DFT results

crystal, space group, case, method, remark, result, measured
orthorhombic ordered Sn0.5Ge0.5Se0.5Te0.5, Pmc21, biaxially strained by -1% in the (100) plane, LDA, -, theoretical band gap Eg 0.3 eV, -
monoclinic ordered Ga0.75Al0.25P, Cm, biaxially strained by -1% in the (010) plane, MS2, "doubtful: the k-points may have missed a band edge, or a crossing of bands", effective mass of electrons 0.38 m₀, -
hexagonal NbWTe4, P-6m2, "+1% strain along the [1-100] axis, no transverse cell relaxation", rev-vdW-DF2, -, density of states within about 0.2 eV of the Fermi energy 0.577 states/eV per atom; E_strain 0.778 meV per atom; σ_uniaxial (tensile > 0) 1.117 GPa, -
CaCu5-type LaCo5, -, -, PBEsol, -, mean atomic volume 14 A^3/atom, volume = 14.96 Å³/atom (diffraction)
monoclinic ordered In0.25Al0.5Ga0.25P0.25As0.75, Pm, -, PBE, doubtful, harmonic mean of the directional hole effective masses 0.151 m₀, -
trigonal CuCdInO3, P3m1, external pressure of 10 GPa, r²SCAN, -, length of lattice vector a 3.257 Å; lattice constant c 7.531 Å; density 8.128 g/cc; ⟨dNN⟩ 2.173 Å; shortest center-to-vertex distance in the O coordination polyhedron 2.107 Å; distance from oxygen to the furthest atom in its first coordination sphere 2.440 Å, -
orthorhombic CsLuHf2O6, Amm2, external pressure of 1.5 GPa, PBEsol, -, harmonic mean of the directional hole effective masses 1.685 m₀, -
hexagonal BaPt5, P6/mmm, biaxially strained by -0.5% in the (0001) plane, PBE, -, density of states within about 0.2 eV of the Fermi energy 0.665 states/eV per atom; E_strain 0.779 meV per atom; average of the two in-plane principal stresses (tension taken as positive) -1.037 GPa, -
rhombohedral ordered In0.4Ga0.4Al0.2P, R3m, -, PBE+D3(BJ), -, ΔHf -0.4 eV per atom, -
tetragonal Sc2V2PtCu, P4/mmm, external pressure of 12 GPa, optB88-vdW, -, density of states within about 0.2 eV of the Fermi energy 0.890 states/eV per atom, -
cubic Ag2LiScCl6, Fm-3m, -, AM05, -, harmonic mean of the directional hole effective masses 1.379 m₀, -
trigonal CsAg3O2, P-3m1, -, HSE06, -, theoretical Eg^dir 2.650 eV, -
monoclinic In3B4N7, Cm, external pressure of 2 GPa, vdW-DF-C09, -, harmonic mean of the directional hole effective masses 1.437 m₀, -
cubic ordered Sn0.5Ge0.5, F-43m, -, CHGNet 0.3.0 (machine-learned potential), -, mean atomic volume 30 A^3/atom, -
monoclinic ordered Sb2S0.5Se0.5Te2, C2/m, external pressure of 4 GPa, PBE+D3(BJ), -, mean atomic volume 27 A^3/atom, -
ThIrPb, P-62m, -, PET-OMat-S (machine-learned potential), -, shear modulus (VRH average) 49.82 GPa; E_VRH 131.6 GPa; C11 182.6 GPa; C12 91.00 GPa; C13 92.88 GPa; C33 178.6 GPa, -
orthorhombic ordered GaP0.75As0.25, Amm2, +2.25% [100] uniaxial strain, PBEsol, -, lowest q = 0 optical phonon frequency ν_opt (minus sign if imaginary) 67.06 1/cm, -
orthorhombic ordered Ba0.5Sr0.5Hf0.5Ti0.5O3, Pmmm, -, WC, -, mean atomic volume 13 A^3/atom, -
hexagonal AlBNAs, P-6m2, -, PBE+D3, without LO-TO splitting, highest-frequency Γ mode without LO–TO splitting 945 1/cm, -
SiSSe, -, "2D sheet, using the GeSSe cell parameters", HSEsol, doubtful, electron affinity χ 5.4 eV, -
rhombohedral ordered Hg0.8Zn0.2S, R3m, biaxially strained by -0.8% in the (10-10) plane, PBE0+D3(BJ)-ATM, -, theoretical band gap Eg 1.3 eV, -
NbMoRu6, P4/mmm, +1% biaxial strain in the (001) plane, PBE, -, theoretical band gap Eg 0.0 eV, -
rhombohedral Hf2W3N5, R-3m, -, PBEsol, doubtful, density of states within about 0.2 eV of the Fermi energy 0.499 states/eV per atom, -
cubic LaAlO3, Pm-3m, -3% [110] uniaxial strain, PBE0@PBE, -, theoretical Eg^dir 5.711 eV, "unstrained LaAlO3 (R-3c): band gap = 5.6 eV (single crystal, optical measurement)"
monoclinic HgZn5Te6, Cm, -, r²SCAN, -, shortest center-to-vertex distance in the Te coordination polyhedron 2.632 Å; distance from tellurium to the furthest atom in its first coordination sphere 2.818 Å, -
AgAuO, Cmme, -, r²SCAN, without LO-TO splitting, highest-frequency Γ mode without LO–TO splitting 591 1/cm, -
monoclinic InGaScAlO6, Cm, biaxially strained by -0.75% in the (001) plane, PBE, doubtful, harmonic mean of the directional hole effective masses 4.808 m₀, -
LaYO3, P3m1, -, PBEsol, -, εs 22, "LaYO3 (Pnma): static permittivity = 29 (film, La2O3 and Y2O3 combined 1:1)"
orthorhombic ordered In0.875Ga0.125P0.5As0.5, Pmm2, biaxially strained by -0.8% in the (001) plane, PBE, -, distance from arsenic to the furthest atom in its first coordination sphere 2.658 Å; εzz (z normal to the (001) plane) 0.821 %, -
rhombohedral Nb3CN, R3m, -, PBEsol, -, ρλ along the c-axis 9.334 10⁻¹⁶ Ω m², -
rhombohedral WO3, R-3c, using the TeO3 cell parameters, PBE0@PBE, -, theoretical Eg^dir 3.788 eV, "unstrained WO3 (P21/c): smallest direct gap = 3.5 eV (direct optical gap, photoelectrochemical)"
AlScO3, Pm-3m, -, PBE, -, theoretical band gap Eg 1.4 eV, -